At the BLYP level, B2 AuEr shows an a of 3.625 Å. Measurements on it find a = 3.527 Å (diffraction). At the optB88-vdW level, monoclinic tungsten tetrachloride (space group C2/m, no. 12) shows an a of 11.754 Å, a b of 6.481 Å, a unit-cell parameter c of 8.147 Å and a lattice parameter β of 131.39 degrees. Experimentally, WCl4 (C2/m) has a = 11.782, b = 6.475, c = 8.062 Å (single crystal, single-crystal X-ray diffraction, on the paper's own axes). According to HSE06 hybrid DFT, RbPb2Br5 (space group I4/mcm) has an a of 8.510 Å and a unit-cell parameter c of 15.258 Å. Experiment gives RbPb2Br5 (I4/mcm) a = 8.43, c = 14.5 Å (K3_4). According to GGA-PBEsol, luberoite (Pt5Se4) has an a of 6.573 Å, a b of 4.624 Å, a unit-cell parameter c of 11.094 Å and a lattice parameter β of 101.40 degrees. Experimentally, it has a = 6.584, b = 4.602, c = 11.1 Å (single crystal, X-ray diffraction, on the paper's own axes). At the GGA-PBEsol level, alpha-calcium tetraborate shows an a of 7.829 Å, a unit-cell parameter c of 14.395 Å and a lattice parameter β of 121.22 degrees. According to optB86b-vdW, zircon gadolinium vanadate has an a of 7.219 Å and a unit-cell parameter c of 6.346 Å. In experiments on it, a = 7.211, c = 6.35 Å (zircon type, X-ray diffraction). At the rev-vdW-DF2 level, tetragonal Au2Er (space group I4/mmm, no. 139) shows an a of 3.682 Å and a unit-cell parameter c of 8.945 Å. In experiments on it, a = 3.665, c = 8.932 Å (CaC2 type). According to HSE06+D3, xenotime YPO4 (space group I41/amd) has an a of 6.849 Å and a unit-cell parameter c of 5.987 Å. In the lab, it shows a = 6.86 Å (ZrSiO4 type).